Cd3Hg2S3Se2 (C2); HSE06; calculated lowest direct band-gap energy E_dir: 1.115 eV
(11-20)-oriented cubic tin telluride surface, thickness t = 4.4 Å; r²SCAN; calculated lowest direct band-gap energy E_dir: 0.961 eV [observed: bulk SnTe (Fm-3m): band gap = 0.18 eV]
LiLuTe2 (R-3m), (11-20) surface, 18.9 Å film; HSE06; calculated lowest direct band-gap energy E_dir: 1.829 eV
CeH2P2O6 (P-3m1), sheet, 1 layer; HISS; calculated lowest direct band-gap energy E_dir: 4.070 eV
(0 1 0)-oriented CsS₃ surface (P-1), thickness t = 9.1 Å; HSE06; calculated lowest direct band-gap energy E_dir: 2.976 eV
ScGaN2 (Cm), (010) surface, 8.4 Å film; r²SCAN; calculated lowest direct band-gap energy E_dir: 2.037 eV
Ti3MoC3 (Cmcm), (001) surface, 4.3 Å film; HSE12s (remark: doubtful); calculated lowest direct band-gap energy E_dir: 0.510 eV
CsBaIrH₆ (F-43m); vdW-DF3-opt1; calculated lowest direct band-gap energy E_dir: 2.840 eV
(1 0 0)-oriented Na₂ZnPH surface (P2₁/m), thickness t = 6.0 Å; HISS; calculated lowest direct band-gap energy E_dir: 1.614 eV
YTaO4 (I41md); HSE06; calculated lowest direct band-gap energy E_dir: 5.146 eV [observed: YTaO4 (C2/c): optical gap = 5.0 eV (single crystal, absorption edge from Tauc plots of polarized transmittance)]
Ca4MgTe5 (R-3m); HSE06; calculated lowest direct band-gap energy E_dir: 3.204 eV
(1 0 0)-oriented HgZn₄S₄Se surface (Imm2), thickness t = 7.8 Å; r²SCAN; calculated lowest direct band-gap energy E_dir: 1.831 eV